Calculated properties

Within DFT-r2SCAN, C14 Fe2Ti is found to have a volume of 13 Å³ per atom. As measured, it has a volume of 12.89 Å³/atom (diffraction).
monoclinic Pd5Ni2La5 (C2/m, No. 12) was studied in DFT-r2SCAN, where its reflectance (450 nm) equals 47 %, its reflectance (550 nm) equals 50 %, its reflectance (633 nm) equals 54 % and its reflectance (650 nm) equals 54 %.
Ru7B3 (P63mc) was studied in DFT-r2SCAN, where its permittivity at 633 nm (ε1) equals -18 and its permittivity at 633 nm (ε2) equals 30.
Within DFT-r2SCAN, tetragonal SnV2Ti (P42/mmc, No. 131) is found to have a volume of 17 Å³ per atom.
hexagonal PuO4C (P63/mmc, No. 194) was studied in r²SCAN+U, where its formation energy equals -2.5 eV per atom.
Within r²SCAN+rVV10, NaSr2AcS4 (P2/m) is found to have an electron density of states mass of 0.69 m_e, an effective density of conduction states at 300 K of 1.4e+19 per cm³, a distance to the next conduction band of 1.82 eV, a hole mass of 1.5 m_e, a hole density of states mass of 2.8 m_e and an effective density of valence states at 300 K of 1.2e+20 per cm³.
YbCr2Si2 (I4/mmm) was studied in DFT-r2SCAN, where its volume equals 17 Å³ per atom.
Within DFT-r2SCAN, monoclinic Cd5B3O9Cl (Cm, No. 8) is found to have an elastic constant (C11) of 180 GPa, an elastic constant (C12) of 77.3 GPa, an elastic constant (C13) of 103 GPa, an elastic constant (C22) of 139 GPa, an elastic constant (C23) of 89.3 GPa and an elastic constant (C33) of 149 GPa.
monoclinic SrVP2O8 (C2/m, No. 12) was studied in GW (G0W0 from r²SCAN), where its calculated band gap equals 2.5 eV.
Within DFT-r2SCAN, Ti2AlN (R-3m) is found to have a states at the Fermi level of 0.44 per eV per atom.
monoclinic NpLiCl6 (C2/m, No. 12) was studied in r²SCAN+rVV10, where its hole density of states mass equals 7.7 m_e, its effective density of valence states at 300 K equals 5.4e+20 per cm³ and its distance to the next valence band of its spin equals 0.31 eV.
monoclinic TaLaO4 (P21/c, No. 14) was studied in DFT-r2SCAN, where its quadrupole coupling size (Ta) equals 2666 MHz and its highest NQR line (Ta) equals 570 MHz.
Within r²SCAN+rVV10, monoclinic ZrSc2Cs2Te6 (C2/m, No. 12) is found to have an electron mass (along b) of 0.46 m_e, an electron mass (at 3° from a) of 0.58 m_e and an electron mass (at 3° from the normal to the ab plane) of 2.0 m_e.
Within DFT-r2SCAN, trigonal AmFr2F6 (P-3m1, No. 164) is found to have a field gradient Vzz (Fr) of -8.17 ×10²¹ V/m², a field gradient's asymmetry (Fr) of 0.07, a field gradient Vzz (F) of 5.29 ×10²¹ V/m² and a field gradient's asymmetry (F) of 0.11.
AgScTe2 (P-421m) was studied in r²SCAN+rVV10, where its energy above hull equals 18 meV/atom, its cohesive energy equals 4.01 eV/atom, its density equals 6.42 g/cm³ and its formation energy with spin-orbit coupling equals -0.906 eV/atom.
Within r²SCAN+rVV10, monoclinic PaHg2Tl2I6 (C2/m, No. 12) is found to have a field gradient Vzz (Tl) of 8.25 ×10²¹ V/m² and a field gradient's asymmetry (Tl) of 0.65.
Within r²SCAN+rVV10, BaSrMgS3 (Pnma) is found to have an elastic constant (C44) of 25.6 GPa, an elastic constant (C55) of 30.9 GPa and an elastic constant (C66) of 28.4 GPa.
rhombohedral Zn2Mg2SrGe2 (R-3m, No. 166) was studied in DFT-r2SCAN, where its states at the Fermi level equals 0.20 per eV per atom.
Within DFT-HSE06, monoclinic InCrB2F8 (C2/m, No. 12) is found to have a sizes of the largest moments within atomic spheres (Cr) of 3.65 μB.
tetragonal Ag3Zr4 (I4/mmm, No. 139) was studied in DFT-r2SCAN, where its formation energy equals -0.1 eV per atom.
Within DFT-r2SCAN, hexagonal BiSnRh2 (P-6m2, No. 187) is found to have a volume of 20 Å³ per atom.
Within r²SCAN+U, Cs2Co2Mo3O12 (P212121) is found to have an electron mass (along b) of 13 m_e and an electron mass (along a) of 20 m_e.
Within DFT-r2SCAN, CaZrAs2 (R3m) is found to have a permittivity at 633 nm (ε1) of 0.81 and a permittivity at 633 nm (ε2) of 8.0.
Within r²SCAN+U, monoclinic CrBiAsO6 (C2, No. 5) is found to have a distance to the next valence band of its spin of 0.45 eV.